Compound; Space group; Case; observed; Functional; Result
pyrargyrite Ag₃SbS₃; -; -; formation enthalpy -141 kJ/mol, or -0.209 eV per atom (at 298 K, by electromotive force measurements); r2SCAN+rVV10; E_f -0.20 eV atom⁻¹
GaIn₃F₆; Fmmm; -; -; HSE06 + spin-orbit coupling; "intrinsic σ/τ along the a axis at 900 K 0.00049 ×10¹⁸ per Ω m s; undoped electrical conductivity over relaxation time along the b axis at 900 K 8.1e-05 ×10¹⁸ per Ω m s; intrinsic electrical conductivity in the c direction divided by the relaxation time at 900 K 4.6e-05 ×10¹⁸ per Ω m s"
ScGe₃; Cmcm; -; -; r2SCAN meta-GGA; median phonon energy weighted by contribution to the resistivity at 77 K 15 meV
Bi₂Ge₂O₇; C2/m; electron carriers; -; HSE06 + spin-orbit coupling; "Seebeck coefficient (1e+18 cm⁻³ doping, 900 K) -570 μV K⁻¹; Seebeck coefficient (1e+19 cm⁻³ doping, 900 K) -372 μV K⁻¹; Seebeck coefficient (1e+20 cm⁻³ doping, 900 K) -186 μV K⁻¹; Seebeck coefficient (1e+21 cm⁻³ doping, 900 K) -62 μV K⁻¹"